According to DFT (PBEsol), MnFe2Ni3 (No. 12) has a volume of 10.8 Å³ per atom.
According to DFT (PBEsol), Ru4Ir3 (No. 156) (under 6 GPa) has a volume of 13.4 Å³ per atom.
According to DFT (PBEsol), TaNbO5 (Pmn21) (-1.5% biaxial strain in the (001) plane) has a volume of 13.6 Å³ per atom.
According to SCAN, Sr2AlBiO6 (No. 225) (under 6 GPa) has a volume of 12.1 Å³ per atom.
According to rev-vdW-DF2, PbZnSe2 (No. 187) (under 1.5 GPa) has a volume of 29.2 Å³ per atom.
At the MACE-MPA-0+D3(BJ) (machine-learned potential) level, ordered HfS0.5Se1.5 (No. 156) shows a volume of 23.3 Å³ per atom.
According to PET-MAD-S 1.6 (machine-learned potential), NaAsF4 (No. 65) has a volume of 14.1 Å³ per atom.
According to EAM (force field), W2Ta3 (No. 69) has a volume of 17.0 Å³ per atom.
According to PET-OMat-S (machine-learned potential), Sn2Pb2Se3Te (Pmmm) has a volume of 30.3 Å³ per atom.
According to DFT (PBE), Ca3Zn6As3BiP2 (P31m) (-1.6% uniaxial strain along [11-20]) has a volume of 21.6 Å³ per atom.
According to GFN1-xTB (tight binding), AlB3N4 (No. 25) (under 1.5 GPa) (remark: doubtful: it relaxed to a cell whose proportions differ from the given one's by over 8%) has a volume of 10.5 Å³ per atom.
According to PBEsol+D3(BJ), ordered In0.5Ga0.5As (No. 156) has a volume of 25.2 Å³ per atom.
At the Stillinger-Weber (force field) level, HgZn3Te4 (Cm) shows a volume of 29.6 Å³ per atom.
At the MACE-MPA-0 (machine-learned potential) level, ordered W0.5Mo0.5O3 (No. 123) (under 5 GPa) shows a volume of 14.0 Å³ per atom.
According to r2SCAN+rVV10, FeI2 (iron(II) iodide) (No. 164) has a volume of 31.1 Å³ per atom.
At the PET-OMat-S (machine-learned potential) level, BaAl4 (I4/mmm) (at 4 GPa) shows a volume of 22.2 Å³ per atom.
At the DFT (PBEsol) level, CdZn3S2Se2 (P3m1) shows a volume of 22.1 Å³ per atom.
At the DFT (PBEsol) level, Sr2AlNbO6 (strontium aluminum niobate) (No. 123) shows a volume of 11.8 Å³ per atom.
According to PET-OMat-S (machine-learned potential), RuNiGe2 (No. 26) ((001) biaxial strain, ε = +2.4%) has a volume of 14.7 Å³ per atom.
In the lab, ZrTe (P-6m2) shows a volume of 23.63 Å³/atom (diffraction). According to optB86b-vdW, ZrTe (P-6m2) has a volume of 23.9 Å³ per atom.
At the DFT (LDA) level, LaCu (No. 221) shows a volume of 22.2 Å³ per atom.
According to PBE+rVV10L, ZrMoP2 (No. 44) (ε_[001] = +1%, uniaxial) has a volume of 16.4 Å³ per atom.
According to DFT (PBEsol), YTaO2S2 (No. 166) has a volume of 14.9 Å³ per atom.
Experiment gives unstrained TlO4Cl (F-43m) a volume of 18.36 Å³/atom (diffraction). At the SevenNet-l3i5 (machine-learned potential) level, TlO4Cl (No. 216) ((110) biaxial strain, ε = +0.75%) shows a volume of 19.8 Å³ per atom.
According to DFT (PBEsol), Hf4CrCN4 (No. 160) has a volume of 10.9 Å³ per atom.
According to rigid-ion Morse (force field), BaSrZr2O6 (No. 38) ((001) biaxial strain, ε = -1.5%) (remark: doubtful) has a volume of 14.3 Å³ per atom.
Experiment gives unstrained TiN (Fm-3m) a volume of 9.51 Å³/atom (diffraction). According to DFT (r2SCAN), δ-titanium nitride (ε_[111] = +1.5%, uniaxial) has a volume of 9.6 Å³ per atom.
In experiments on unstrained La3In (Pm-3m), the volume is 32.88 Å³/atom (diffraction). According to RPBE, L12 La3In (No. 221) ((110) biaxial strain, ε = +2%) has a volume of 34.9 Å³ per atom.
According to SevenNet-0+D3(BJ) (machine-learned potential), Li4SrTe2Br2 (No. 123) has a volume of 27.5 Å³ per atom.
At the Stillinger-Weber (force field) level, ordered Cd0.5Zn0.5Se (No. 122) shows a volume of 25.1 Å³ per atom.
When Ag (Fm-3m) is measured, the volume is 16.87 Å³/atom (diffraction). At the DFT (r2SCAN) level, Ag (Im-3m) shows a volume of 17.5 Å³ per atom.
At the MS2 level, ScHf2Nb (No. 25) ((001) biaxial strain, ε = -2%) shows a volume of 20.7 Å³ per atom.